WTiV2O8 in P2/m by MACE-MPA-0 (machine-learned potential) → lowest optical phonon at the zone centre (negative if imaginary) -166.2 cm⁻¹
ordered Hf0.5Ti0.5S3, 2D slab, ε_biax = -2% in plane by PBEsol → mean distance to the nearest neighbour 2.293 Å, height between the outermost atoms 5.826 Å, shortest distance from Ti to its first shell of neighbours 2.470 Å, longest distance from Ti to its first shell of neighbours 2.587 Å
B1 ZnO, (001) plane strained biaxially by +1% by r²SCAN+D3(BJ)-ATM → energy relative to the unstrained cell 1.376 meV/atom, mean in-plane stress, positive in tension 2.218 GPa
PtSSe, 2D slab by r²SCAN (remark: doubtful) → ionization potential 6.6 eV
21R-SiC, uniaxial [1-100] strain of -0.75% by Tersoff (force field) → volume 10 Å³/atom [expt.: unstrained SiC (P3m1): volume 10.35 Å³/atom (diffraction)]
CuPt-ordered GaAs0.5Sb0.5 in R3m, uniaxial [0001] strain of -1.5% by LAK (remark: doubtful: the gap is so narrow that the bands may be crossed or inverted) → calculated smallest direct gap 0.064 eV [expt.: unstrained GaAs0.5Sb0.5 (alloy, F-43m): band gap 0.81 eV]
ordered CuMnP0.25As0.75 in Amm2 by MACE-MPA-0 (machine-learned potential) (remark: not the ground state) → lowest optical phonon at the zone centre (negative if imaginary) 54.24 cm⁻¹
ZnPbSe2 in R-3m by PBE (remark: doubtful: it includes the strain energy of another functional's geometry) → formation energy -0.4 eV/atom